Computed values

Task: estimate the DFT-r2SCAN result for TiNiGe2Si2 (space group C2).
Answer: density of states N(E) averaged over approximately E_F ± 0.2 eV 0.527 states/eV per atom

Q: What does HSE06+D4 give for rock salt RbBr (space group Fm-3m)?
A: The theoretical VBM–CBM gap is 5.3 eV.
In the lab, it shows a band gap of 7.2 eV.

Task: estimate the DFT (LDA) result for wurtzite InAs (+3% (0001) biaxial strain) (remark: without LO-TO splitting).
Answer: top zone-centre optical mode 207 cm⁻¹
In the lab, InAs (P63mc) shows a highest zone-centre phonon of 217.2 cm⁻¹ (nanostructure, 78 K, Raman scattering).

Q: What does DFT-PBEsol give for ordered Hf0.75Ti0.25C (space group Pmmm) (+2% (001) biaxial strain, out-of-plane dimension fixed)?
A: The density of states N(E) averaged over approximately E_F ± 0.2 eV is 0.149 states/eV per atom, the strain energy per atom is 17.48 meV atom⁻¹ and the mean in-plane stress σ_∥ (positive = tensile) is 11.57 GPa.

Q: What does DFT-r2SCAN give for ordered Mg0.5Zn0.5Si0.5Ge0.5O3 (space group R3) (remark: doubtful)?
A: The direction-averaged hole mass m_h (harmonic mean) is 3.146 m_e.

Task: estimate the DFT-PBE result for Al3BP4 (space group P-43m).
Answer: cell volume per atom 18 Å^3/atom

Q: What does PET-OMat-S (machine-learned potential) give for RuTe2 (space group Pa-3) (remark: without LO-TO splitting)?
A: The top zone-centre optical mode is 219 cm⁻¹.
Experimentally, RuTe2 (Pa-3) has a highest zone-centre phonon of 247 cm⁻¹ (single crystal, 80 K, far-infrared reflectance peak).

Q: What does DFT-PBEsol give for SrPb2Zr3O9 (space group Amm2)?
A: The average electron effective mass is 0.68 m_e.

Q: What does PET-MAD-S 1.6+D3(BJ) (machine-learned potential) give for KSbS2 (space group R-3m)?
A: The lowest q = 0 optical phonon frequency ν_opt (minus sign if imaginary) is 22.79 cm⁻¹.

Task: estimate the DFT-PBE result for LaAu (space group Cmcm).
Answer: density of states N(E) averaged over approximately E_F ± 0.2 eV 0.758 states/eV per atom and mean Fermi velocity ⟨v_F⟩ 4.278 10⁵ m/s

Task: estimate the PET-OMAD-S (machine-learned potential) result for TiGaAl (space group I41md) (+2% uniaxial strain parallel to [001]).
Answer: strain energy per atom 2.970 meV atom⁻¹ and longitudinal stress in uniaxial tension (+) or compression (−) 3.088 GPa

Q: What does DFT-PBEsol give for BaSrZr2O6 (space group P4/mmm) (+1.5% biaxial strain in the (001) plane)?
A: The cell length a is 4.220 angstrom, the unit-cell edge length c is 8.258 angstrom, the calculated density is 5.685 g/cc, the average distance from each atom to its closest neighbor is 2.255 angstrom, the shortest center-to-vertex distance in the Sr coordination polyhedron is 2.916 angstrom and the longest center-to-vertex distance in the Sr coordination polyhedron is 2.984 angstrom.

Q: What does DFT-PBE give for ordered Ga1.5Al0.5O3 (space group Cm) (+1% (100) biaxial strain, out-of-plane dimension fixed)?
A: The direction-averaged hole mass m_h (harmonic mean) is 3.823 m_e, the strain energy per atom is 2.179 meV atom⁻¹ and the mean in-plane stress σ_∥ (positive = tensile) is 3.644 GPa.

Task: estimate the DFT-r2SCAN result for In5GaNAs5 (space group P3m1).
Answer: calculated density 5.562 g/cc, average distance from each atom to its closest neighbor 2.500 angstrom, cell length a 4.173 angstrom, unit-cell edge length c 20.43 angstrom and N-site bond length averaged over the 4 nearest neighbours 2.375 angstrom

Task: estimate the DFT-r2SCAN result for α-AlH3 (P = 4.5 GPa).
Answer: cell volume per atom 7 Å^3/atom
In the lab, AlH3 (Pnnm) at ambient pressure shows a volume of 9.52 Å³/atom (293 K, diffraction).

Q: What does MACE-MPA-0 (machine-learned potential) give for ordered Mg0.25Zn0.75S0.5Se0.5 (space group P3m1) (-1.5% uniaxial strain parallel to [0001])?
A: The lowest q = 0 optical phonon frequency ν_opt (minus sign if imaginary) is 43.70 cm⁻¹.

Q: What does DFT-r2SCAN give for NbMo2 (space group P-3m1)?
A: The ΔE_f is 0.3 eV/atom.

Q: What does DFT-r2SCAN give for LiCuIBr (space group P3m1)?
A: The cell volume per atom is 27 Å^3/atom.

Task: estimate the HSEsol result for SrAl2GeO6 (space group P4/mmm) (at 2 GPa).
Answer: theoretical VBM–CBM gap 0.0 eV

Q: What does DFT-PBE give for Hf2Nb3N5 (space group R-3m) (remark: doubtful)?
A: The density of states N(E) averaged over approximately E_F ± 0.2 eV is 0.440 states/eV per atom.

Q: What does DFT-PBE give for ordered In0.5Al0.5Sb0.25As0.5P0.25 (space group Pmm2)?
A: The cell volume per atom is 27 Å^3/atom.

Task: estimate the AM05 result for SnO2 (space group P6222).
Answer: theoretical E_g^dir 1.997 eV
In the lab, SnO2 (P42/mnm) shows a band gap of 3.5 eV (approximate).

Q: What does DFT-PBEsol give for Pb2SnTiO6 (space group R3m)?
A: The direction-averaged hole mass m_h (harmonic mean) is 0.748 m_e and the relative total energy (P4/mmm phase taken as zero) is -23.81 meV atom⁻¹.

Q: What does DFT-r2SCAN give for AlCdInO4 (space group R3m)?
A: The cell volume per atom is 12 Å^3/atom.